How well do first-principles methods describe Hg3HfSe2Cl6 (P21/c)?

Volume. Calculations give 26.8 Å³/atom with r2SCAN+rVV10. Experiment gives 27.10 Å³/atom (diffraction).